Simulation summary

Crystal & Symmetry & System & Method & Remark & Result & experiment \\
\hline
ordered Cd$_{0.6}$Zn$_{0.4}$S$_{0.4}$Te$_{0.6}$(100) surface & Imm2 & 4.3 Å thick film & DFT-HSE06 & - & EA 3.40 eV & - \\
Ag$_{2}$Cu$_{7}$(001) surface & I4/mmm & 15.2 Å thick film & DFT-PBEsol & - & surface energy γ 1.09 J/m2 & - \\
TiTaMo2Co12 & P-6m2 & neutral Ti-on-Mo antisite, 48-atom cell, from the pure elements & DFT-HSE06 & doubtful: it includes the strain energy of another functional's geometry & energy of formation -1.49 eV & - \\
Ti$_{4}$Co$_{2}$Al$_{5}$ & P2/m & - & EAM (force field) & doubtful: it relaxed to a cell whose proportions differ from the given one's by over 8% & volume 16.6 Å^3/atom & - \\
InBr$_{2}$(001) surface & Pnna & 5.2 Å thick film & DFT-HSE06 & - & mean NN distance 2.635 Å; slab thickness between the outermost nuclei 3.918 Å; separation of the closest pair of atoms 2.522 Å & - \\
KPrO2 & R-3m & - & DFT-r2SCAN & - & DOS near E$_{F}$ (about ±0.2 eV) 1.266 states/eV per atom; mean Fermi speed 0.463 10⁵ m/s; spin polarization P close to the Fermi level 100 %; largest atomic spin magnetic moment 1.841 μB & - \\
CrAl & Fd-3m & neutral Cr vacancy, 32-atom cell & DFT-r2SCAN & - & mean outward relaxation of the nearest neighbours around the defect -0.060 Å; maximum host-atom displacement 0.146 Å & - \\
Co$_{2}$Pd$_{6}$Ni & Fmmm & - & DFT-HSE06 & - & calculated bandgap 0.00 eV & - \\
ordered Mg$_{0.5}$Cd$_{0.5}$S$_{0.75}$Te$_{0.25}$(11$\bar{2}$0) surface & R3m & 10.5 Å thick film & DFT-HSE06 & - & calculated bandgap 2.37 eV & - \\
Y$_{2}$IrIn & P4/mmm & V$_{\mathrm{In}}^{0}$, 32-atom simulation cell, with respect to the elemental phases & DFT-HSE06 & doubtful: it includes the strain energy of another functional's geometry & energy of formation 1.52 eV & - \\
GdCu$_{4}$In & F$\bar{4}$3m & - & DFT-r2SCAN & doubtful & largest atomic spin magnetic moment 6.809 μB & ordered moment 6.9 μB (for Gd, 2 K, hot-neutron powder diffraction) \\
MgSn$_{2}$(110) surface & C2/m & 12.3 Å thick film & DFT-PBEsol & - & DOS near E$_{F}$ (about ±0.2 eV) 0.442 states/eV per atom & - \\
MoAl$_{5}$ & P6$_{3}$22 & In$_{\mathrm{Al}}$ (site 2 of 3), 1 out of 30 & HISS & - & DOS near E$_{F}$ (about ±0.4 eV) 0.145 states/eV per atom & - \\
CsC2O2 & C2/m & B substituting for C, 1 in 16 & DFT (LDA) & - & total spin moment per cell 1 μB; largest atomic spin magnetic moment 0.125 μB & - \\
CsNaHgF$_{6}$ & P312 & - & SevenNet-l3i5 (machine-learned potential) & - & volume 21.8 Å^3/atom & - \\
InAl4P5 & I-4 & (100) surface, 8.8 Å film & rMS-RPBEl & - & ionisation energy 5.58 eV & - \\
Ba$_{4}$N$_{2}$F & R$\bar{3}$m & - & DFT-r2SCAN & - & DOS near E$_{F}$ (about ±0.4 eV) 0.255 states/eV per atom & - \\
Sr$_{3}$NiIrO$_{6}$ & R$\bar{3}$c & Ir$_{\mathrm{i}}^{0}$, 44-atom simulation cell, with respect to the elemental phases & DFT (LDA) & doubtful: it includes the strain energy of another functional's geometry & energy of formation 2.52 eV & - \\
VB & Pnma & - & SevenNet-0 (machine-learned potential) & - & volume 9.2 Å^3/atom & VB (Cmcm): volume 9.16 Å³/atom (295 K, diffraction) \\
EuPd$_{3}$ & - & thin film exposing the (111) face, thickness ~7 Å, La replacing the outermost Eu atoms & DFT-HSE06 & - & magnetic moment 0.56 μB/atom & - \\
Ag$_{3}$PS$_{4}$ & Pmn2$_{1}$ & - & optB88-vdW & - & calculated largest gap near E$_{F}$ 1.046 eV; calculated HOMO-LUMO gap 1.046 eV & optical gap 2.43 eV (at room temperature, by diffuse reflectance) \\
K$_{2}$HgSnSe$_{4}$ & I$\bar{4}$2m & V$_{\mathrm{Hg}}^{0}$, 32 atoms per supercell & DFT-r2SCAN & - & mean outward relaxation of the nearest neighbours around the defect -0.035 Å; maximum host-atom displacement 0.099 Å & - \\
CsLiTeCl$_{6}$ & P312 & - & SevenNet-l3i5+D3(BJ) (machine-learned potential) & - & heat of formation -1.35 eV per atom & - \\
Sc$_{6}$Rh$_{5}$Ge(001) surface & Immm & 13.7 Å thick film & DFT-PBEsol & - & work function 3.81 eV & - \\
WCr$_{2}$BiO$_{8}$ & Cmmm & W$_{\mathrm{Cr}}^{0}$, 24 atoms per supercell & DFT-PBEsol & - & DOS near E$_{F}$ (about ±0.4 eV) 0.250 states/eV per atom; spin polarization P close to the Fermi level -16.47 %; total spin moment per cell 8.141 μB; largest atomic spin magnetic moment 2.346 μB & - \\
RhPd & - & thin film exposing the (11$\bar{2}$0) face, film thickness ~10 Å & AM05 & - & DOS near E$_{F}$ (about ±0.2 eV) 1.807 states/eV per atom & - \\
LiLa$_{2}$O$_{3}$H(010) surface & Immm & 3.7 Å thick film & N12-SX & - & EA 0.99 eV & - \\
Sr$_{2}$CN$_{2}$ClBr & Cm & - & r2SCAN0 & - & calculated largest gap near E$_{F}$ 6.343 eV; calculated HOMO-LUMO gap 6.343 eV & - \\
ordered GaP$_{0.125}$As$_{0.5}$Sb$_{0.375}$ & Cm & Sb$_{\mathrm{Ga}}^{0}$ (site 5 of 8), 32 atoms per supercell & DFT (LDA) & - & calculated HOMO-LUMO gap 0.000 eV & - \\
Ir$_{4}$Al(100) surface & I4/m & 9.0 Å thick film & DFT-PBEsol & - & DOS near E$_{F}$ (about ±0.2 eV) 0.916 states/eV per atom & - \\
Y$_{2}$HfO$_{5}$(001) surface & Cmcm & 16.1 Å thick film & DFT-PBEsol & - & ionisation energy 4.37 eV & - \\
Ti2FeCoSb2 & P-4m2 & - & r2SCAN+rVV10 & - & DOS near E$_{F}$ (about ±0.4 eV) 0.364 states/eV per atom; spin polarization P close to the Fermi level -71.57 %; largest atomic spin magnetic moment 1.772 μB & - \\